Calculated properties

KBH4 (R3m) | r2SCAN meta-GGA (remark: without LO-TO splitting) | highest optical phonon frequency at Γ 2408 cm^-1 [measured: KBH4 (rock salt type, face-centred cubic, Fm-3m): highest zone-centre phonon = 2305 cm⁻¹ (powder, Raman spectroscopy)]
FeSbS (P21/c, No. 14) | r2SCAN meta-GGA | static dielectric constant ε_0 33.8
AlSi3C3N (C2221, No. 20) | r2SCAN+D4 | formation energy -0.59 eV atom⁻¹
GeP2Br2 (P21, No. 4) | r2SCAN+rVV10 | calculated bandgap 0.97 eV
SrMn2P2 (strontium manganese phosphide) (P-3m1, No. 164) | r2SCAN+rVV10 | formation energy -0.98 eV atom⁻¹
MgBeSe2 (magnesium beryllium selenide) (I-42d, No. 122) | r2SCAN+rVV10 | Fröhlich polaron mass for electrons 0.431 mₑ | Fröhlich α_e 0.70 | binding energy of the large electron polaron 36.6 meV | dimensionless Fröhlich parameter α (holes) 1.06 | E_b of the large hole polaron 55.8 meV | mean longitudinal optical phonon energy ħω_LO 52 meV
Cs2SrHgSb2 (cesium strontium mercury antimonide) (Pmc21, No. 26) | r2SCAN+rVV10 | formation energy -0.72 eV atom⁻¹
Lu2W3O12 (Pbcn) | r2SCAN meta-GGA | cell volume per atom 20.2 Å³ per atom
Os2O5Cl2 (I4/mmm) | r2SCAN meta-GGA | maximum on-site magnetic moment 0.13 μ_B | saturation magnetisation μ_0M_s 0.03 T | spin polarization ratio at the Fermi energy (absolute value) 59 % | energetic preference for ferromagnetism over the lowest-lying alternative ordering 11 meV per magnetic atom
boron trioxide-II | HSE06 hybrid DFT | calculated min. direct gap 10.89 eV
boron nitride (BN) (Immm, No. 71) | r2SCAN+D4 | net magnetic moment μ 0.00 μB/atom
CaI3(SCN) (P21, No. 4) | r2SCAN+rVV10 | ρ_calc 3.50 g/cm^3 | formation energy with respect to competing phases 181 meV per atom | cohesive energy (E_coh) 3.78 eV atom⁻¹